DFT results

Q: What does PET-OMAD-S (machine-learned potential) give for Mg6Si2N (No. 225)?
A: The volume is 17 Å^3/atom.

Task: estimate the GGA-PBEsol result for ZrCu2Ge (No. 194).
Answer: formation energy per atom -0.4 eV/atom

Experimentally, unstrained MgSiO3 (enstatite, Pbca) has a thermal conductivity of 4.5 W/(m K) (298 K, average of literature measurements, mostly 20-35 C).
Task: estimate the GGA-PBEsol result for MgSiO3 (No. 12) (+0.8% biaxial strain in the (001) plane).
Answer: wavenumber of the lowest-lying optical phonon at the Brillouin zone centre (negative if imaginary) 147.6 cm^-1, average κL at room temperature 23.49 W/(m K) and direction-averaged lattice contribution to the thermal conductivity at room temperature with every element isotopically pure 23.90 W/(m K)

Q: What does GGA-PBEsol give for Y2ScInN4 (No. 99)?
A: The wavenumber of the lowest-lying optical phonon at the Brillouin zone centre (negative if imaginary) is 53.74 cm^-1.

Q: What does HSE give for La2MoWN6 (Pm)?
A: The average nearest-neighbor distance around W (CN = 6) is 2.051 angstrom and the average nearest-neighbor distance around Mo (CN = 6) is 2.054 angstrom.

Task: estimate the r²SCAN result for K6Au4BrCl (No. 139) (remark: doubtful).
Answer: static εr 9

Q: What does GGA-PBEsol give for KTlS5 (No. 8) (on the lattice of RbTlS5)?
A: The wavenumber of the lowest-lying optical phonon at the Brillouin zone centre (negative if imaginary) is 40.50 cm^-1, the ε∞ (isotropic average) is 5.772 and the long-wavelength index of refraction (isotropic average) is 2.403.

Q: What does SG4 give for BaAlGeF (No. 129)?
A: The formation energy per atom is -1.7 eV/atom.

Q: What does r²SCAN+D3(BJ) give for Li2CuAsS4 (I-42m) (remark: doubtful: it includes the strain energy of another functional's geometry)?
A: The formation energy per atom is -0.8 eV/atom.

Experiment gives Ba3BPO3 (P63/mmc) a volume of 22.13 Å³/atom (diffraction).
Q: What does r²SCAN give for Ba3BPO3 (No. 194)?
A: The volume is 22 Å^3/atom.

Q: What does rVV10 give for W3MoS5Se3 (No. 156) (remark: without LO-TO splitting)?
A: The top zone-centre optical mode is 436 cm^-1.

Q: What does TM give for Sr2CdS3 (Immm) (remark: doubtful)?
A: The harmonic mean of the directional hole effective masses is 0.690 m_0.

Task: estimate the PET-OMat-S (machine-learned potential) result for Ca2CuPtN (P4/mmm).
Answer: VRH shear modulus G 44.65 GPa, Hill-averaged Young's modulus 113.1 GPa, elastic stiffness constant C11 137.7 GPa, elastic stiffness constant C12 36.64 GPa, elastic stiffness constant C13 42.53 GPa and elastic stiffness constant C33 225.5 GPa

Q: What does PET-OMAD-S (machine-learned potential) give for TiNb3 (No. 225)?
A: The bulk elastic modulus is 133 GPa.

Task: estimate the PBEsol+DMFT result for CoNi3Ag2 (P2/m).
Answer: maximum dynamically screened moment of a d shell in the paramagnetic state 1.579 μ_B and instantaneous d-shell moment (maximum over sites) 1.841 μ_B

Task: estimate the GGA-PBEsol result for Y2O2Te (No. 164).
Answer: formation energy per atom -3.0 eV/atom